orthorhombic LiMnSi2O6 (space group Cmce, no. 64)
functional: r2SCAN+U
volume: 11.0 Å³ per atom

rhombohedral CoHfO3 (space group R-3, no. 148)
functional: r2SCAN+U
volume: 11.6 Å³ per atom

trigonal PbPd2O6 (space group P-31m, no. 162)
functional: r2SCAN+rVV10
volume: 11.7 Å³ per atom

rhombohedral CaLuCuTe3 (space group R3m, no. 160)
functional: r2SCAN
volume: 29.0 Å³ per atom

orthorhombic Li2ZnO2 (space group Pna21, no. 33)
functional: r2SCAN
volume: 9.3 Å³ per atom

rhombohedral PaMg2 (space group R-3m, no. 166)
functional: r2SCAN
volume: 24.4 Å³ per atom

tetragonal CaLaF5 (space group I-4m2, no. 119)
functional: r2SCAN
volume: 13.0 Å³ per atom

monoclinic KFe2TcS4 (space group Cm, no. 8)
functional: r2SCAN+rVV10
volume: 24.3 Å³ per atom

cubic HfTaCo (space group F-43m, no. 216)
functional: r2SCAN
volume: 18.2 Å³ per atom

trigonal LaI2 (lanthanum diiodide) (space group P-3m1, no. 164)
functional: r2SCAN+rVV10
volume: 40.1 Å³ per atom
measured: LaI2 (I4/mmm): volume 35.81 Å³/atom (diffraction)

monoclinic EuB2O3F2 (space group P21, no. 4)
functional: r2SCAN
volume: 11.7 Å³ per atom

orthorhombic CsSrBr3 (cesium strontium bromide) (space group Cmcm, no. 63)
functional: PBE
volume: 41.2 Å³ per atom